1. ErNiGeSi2 (131) (Cmmm, no. 65), no spin: r2SCAN work function 4.08 eV
2. KBaI3 (R3c): r²SCAN+rVV10 net magnetic moment 0.00 μB/atom
3. BaSrMgWO6 (F-43m, no. 216): HSE06 computed band gap 4.33 eV
4. Ag2HgGeTe4 (I-4, no. 82): HSE06 computed least direct gap 0.55 eV, computed band gap with spin-orbit coupling 0.28 eV
5. Hf3Cr2Ga6 (Pmmn), (001) surface: r2SCAN surface energy 1.73 J/m2
6. Mg2Ti5C3 (R-3m, no. 166): PBEsol net magnetic moment 0.00 μB/atom
7. CuAsTe (101) (Pbcn, no. 60): r2SCAN work function 4.91 eV
8. Mn2FeGe3 (P212121, no. 19): r2SCAN formation energy -0.01 eV/atom
9. Li5Cu2Fe5O12 (C2): r²SCAN+U volume 9.2 Å³/atom
10. praseodymium indate perovskite: r²SCAN+rVV10 formation energy -2.80 eV/atom
11. Li3FeSi2O7 (P63, no. 173): r2SCAN volume 10.4 Å³/atom
12. TmNiSn (Pnma), (201) surface, no spin: r²SCAN+rVV10 surface energy 1.59 J/m2
13. MnPdAs (Pnma, no. 62): r2SCAN net magnetic moment 1.34 μB/atom
14. Ca5(BO3)3Br (C2221, no. 20): PBE0 volume 13.1 Å³/atom
15. Ba3VO5 (I4/mcm, no. 140): r²SCAN+U formation energy -2.94 eV/atom
16. Ca2NI (P63/mmc, no. 194): AFQMC on cohesion (with the RPA's size correction) cohesive energy by AFQMC 3.843 eV per atom, share of the cohesive energy that comes from correlation 43 %
17. Cs2Ni2RhSe4 (C2/m): HSE06 volume 29.3 Å³/atom
18. Be3N2 (Ia-3): HSE06 computed least direct gap 4.57 eV; vs measured: Be3N2 (Ia-3): band gap 3.8 eV (film, ellipsometry)
19. Ba2CdAs2 (Cmc21, no. 36): G0W0 with spin-orbit coupling computed band gap 1.13 eV
20. Pd2MnSn (331) (Fm-3m, no. 225): r2SCAN work function 4.26 eV
21. ordered Ba0.5Ca0.5Te2 (P4/nbm, no. 125): r²SCAN+rVV10 volume 34.6 Å³/atom
22. LaAsP4 (P21/m, no. 11): HSE06 computed least direct gap 1.45 eV
23. CsSb2S4 (P-1): HSE06 computed band gap 2.13 eV; vs measured: band gap 2.05 eV (experimental gap quoted from McCarthy and Kanatzidis)
24. Rb2VF6 (I4/mmm, no. 139): r2SCAN (remark: the magnetic order is undecided) largest atomic moment 0.76 μB, magnetisation 0.08 T, lead of parallel spins over the best other order 0.0 meV per magnetic atom
25. HfZn2Sn (P4/mmm, no. 123): r2SCAN volume 17.8 Å³/atom
26. Zr5Bi (Cmmm, no. 65): the RPA on formation and cohesion (on r²SCAN's orbitals) cohesive energy by the RPA 5.55 eV per atom
27. HfP2S6 (Fdd2), (111) surface: r2SCAN surface energy 0.26 J/m2
28. Sr3AlN3 (P63/m, no. 176): G0W0@HSE06 least direct gap by G0W0 from HSE06 1.81 eV, excess of the least direct gap over the band gap by G0W0 from HSE06 0.02 eV
29. Na2VO3 (Pnma, no. 62): r²SCAN+U formation energy -2.28 eV/atom
30. ZrTi3 (P63/mmc), (0001) surface: r2SCAN work function 4.34 eV
31. vanadium(IV) telluride (C2/m, no. 12): r²SCAN+rVV10 formation energy -0.45 eV/atom
32. γ-lithium boronitride: diffusion Monte Carlo on cohesion (with LDA's fixed nodes) cohesive energy by diffusion Monte Carlo 4.36 eV per atom